Simulation summary

Compound  Symmetry  System  experiment  Theory  Remark  Result
tetragonal Ag2MnGeSe4  I-42m, No. 121  -  -  r²SCAN  -  energy of formation -0.40 eV/atom
monoclinic LiAg3Cd2Ge2S4Se4  C2, No. 5  -  -  PET-MAD-S 1.6 (machine-learned potential)  -  volume 24.2 Å³/atom
trigonal TiIrCuAl5  P3m1, No. 156  +3% biaxial strain in the (0001) plane, other dimensions held  -  DFT-LDA  -  density of states within about 0.2 eV of the Fermi level 0.499 states/eV per atom
LiRhSe2  P-3m1  at 4 GPa  -  PET-OMat-S (machine-learned potential)  -  volume 17.1 Å³/atom
trigonal AgGaP2Se6  P-31c, No. 163  +1% biaxial strain in the (0001) plane, other dimensions held  -  r2SCAN+D3(BJ)  -  mean electron mass 0.22 m_e
Au2Pb  Fd-3m  -1% biaxial strain in the (001) plane  unstrained Au2Pb (Fd-3m): volume 20.75 Å³/atom (diffraction)  EAM (force field)  -  volume 21.0 Å³/atom
monoclinic HfNb2MoC4  C2/m, No. 12  +1.5% uniaxial strain along [001], other dimensions held  -  MS-PBEl  -  density of states within about 0.2 eV of the Fermi level 0.405 states/eV per atom; energy relative to the unstrained cell 3.498 meV/atom; uniaxial stress, positive in tension 6.742 GPa
tetragonal NbPt5Cu2  I4/mmm, No. 139  -  -  MS-PBEl  doubtful: it includes the strain energy of another functional's geometry  energy of formation -0.45 eV/atom
trigonal LaAu2CdGa2  P-3m1, No. 164  +3% uniaxial strain along [0001], other dimensions held  -  r²SCAN  -  mean distance to the nearest neighbour 2.775 Å; shortest distance from La to its first shell of neighbours 3.302 Å; longest distance from La to its first shell of neighbours 3.768 Å
trigonal copper(II) hexafluorotitanate (CuTiF6)  P-31c, No. 163  -  -  SevenNet-l3i5 (machine-learned potential)  without LO-TO splitting  top optical phonon 594 cm-1
Sn2W2S3Se5  P3m1  -  -  r2SCAN+rVV10  -  energy of formation -0.37 eV/atom
monoclinic InSn2Sb3  Cm, No. 8  -  -  GGA-PBEsol  -  density of states within about 0.4 eV of the Fermi level 0.337 states/eV per atom
orthorhombic Zn4SeSTe2  Ama2, No. 40  -  -  GGA-PBEsol  -  volume 24.2 Å³/atom
Ba3SiS4O  R3m  -  -  r²SCAN  -  volume 28.1 Å³/atom
Ti3VCrN5  R3m  +2% biaxial strain in the (0001) plane  -  r²SCAN  doubtful  volume 9.5 Å³/atom
tetragonal Rh2ZnPtBi8  I4/mmm, No. 139  -  -  GGA-PBEsol  -  density 11.63 g/cm³; mean distance to the nearest neighbour 2.894 Å; lattice constant a 6.734 Å; lattice constant c 13.47 Å; mean distance from the Pt site to its 8 nearest neighbours 2.924 Å
trigonal TaTi2Se4Te2  P3m1, No. 156  +2% biaxial strain in the (0001) plane, other dimensions held  -  r2SCAN+D3(BJ)  doubtful: the average over energy may be far from the value at the Fermi level itself, and can even change the other way  density of states within about 0.2 eV of the Fermi level 0.742 states/eV per atom
tetragonal Ta4CrC4  I4/m, No. 87  on the lattice of Ta4NbC4  -  r²SCAN  -  net moment 0.29 μB/atom
tetragonal AgHBr2  I4/mcm, No. 140  -  -  DFT-LDA  -  lowest optical phonon at the zone centre (negative if imaginary) -34.36 cm⁻¹
orthorhombic Sr4TiGeO8  Cmmm, No. 65  -  -  MACE-MPA-0 (machine-learned potential)  -  volume 13.6 Å³/atom
orthorhombic Ti4MoGeSi2  Imm2, No. 44  +2.4% biaxial strain in the (001) plane  -  HISS  -  volume 15.1 Å³/atom
tetragonal Pd4In3  I4/mmm, No. 139  -  -  MACE-MPA-0 (machine-learned potential)  -  bulk modulus 89 GPa
orthorhombic Zr4CN3  Cmmm, No. 65  -  -  MS0  -  density of states within about 0.2 eV of the Fermi level 0.284 states/eV per atom
monoclinic TeSO4  C2/c, No. 15  -  -  RS-DDH  -  computed smallest direct gap 5.566 eV